First-principles data

Task: estimate the DFT-r2SCAN result for CoFe3O6 (space group R-3, rhombohedral).
Answer: calculated band gap Eg 1.10 eV

Q: What does PBEsol+DMFT at 600 K with a fixed double counting, paramagnetic give for TaFe4As2 (space group P42/mnm, tetragonal) (double counting: fixed, kelvin: 600)?
A: The energy gap from paramagnetic DMFT is 0.0 eV, the ratio of the DMFT effective mass to the band mass is 2.5, the DMFT Sommerfeld coefficient per mole of formula units is 101.2 mJ/(mol K²), the DMFT long-time local moment along one axis in the paramagnetic state, maximum over sites is 1.1 μ_B and the largest instantaneous local magnetic moment along one axis from DMFT is 2.04 μ_B.

Q: What does r²SCAN+U give for MgVSiO4 (space group Cmcm, orthorhombic)?
A: The magnetization M is 0.00 μB per atom.

Task: estimate the DFT-r2SCAN result for MnCoRuSi (space group F-43m, cubic).
Answer: enthalpy of formation -0.46 eV/atom

Task: estimate the HSEsol result for Li2BaGeS4 (space group I-42m).
Answer: enthalpy of formation -1.42 eV/atom

Q: What does DFT-r2SCAN give for AlSiCN (space group Pmc21, orthorhombic)?
A: The volume is 10.4 Å3/atom.

Q: What does DFT-r2SCAN give for RhPtCd2H2 (space group P4/mmm, tetragonal)?
A: The K0 is 137 GPa.

Task: estimate the DFT-PBE result for lithium manganese silicate (space group Pc, monoclinic).
Answer: D_calc 3.06 g/cm3, formation energy ΔEcp relative to the most competing phases 6 meV per atom and E_coh per atom 5.27 eV/atom

Task: estimate the r²SCAN+rVV10 result for CsYMnSe3 (space group Cmcm).
Answer: largest atom-resolved magnetic moment 4.13 μ_B, μ0M 0.00 T and energy by which FM order is favored over the best competing order -68 meV per magnetic atom

Q: What does DFT-r2SCAN give for LuCmO3 (space group Cm, monoclinic)?
A: The D_calc is 11.04 g/cm3, the formation energy ΔEcp relative to the most competing phases is 35 meV per atom and the E_coh per atom is 6.97 eV/atom.

Q: What does DFT-r2SCAN give for Na2LiVO4 (space group I-4, tetragonal)?
A: The magnetization M is 0.00 μB per atom.

Task: estimate the DFT-r2SCAN result for GdIr6B3 (space group Pm).
Answer: volume 13.5 Å3/atom

Task: estimate the DFT (LDA) result for BaGe6 (space group R-3c, rhombohedral) (compare: mixture).
Answer: volume in the local-density approximation 23.88 Å3/atom and formation energy in the local density approximation -0.148 eV/atom
When BaGe6 (Cmcm) is measured, the volume is 22.73 Å³/atom (293 K, diffraction).

Q: What does DFT-PBE give for W3Mo2Re2C7 (space group C2, monoclinic)?
A: The enthalpy of formation is -0.09 eV/atom.

Q: What does DFT-HSE06 give for Ti2O3(SO4) (space group Cccm, orthorhombic)?
A: The enthalpy of formation is -2.45 eV/atom.

Task: estimate the DFT-HSE06 result for CaAlTaO5 (space group C2/c, monoclinic).
Answer: magnetization M 0.00 μB per atom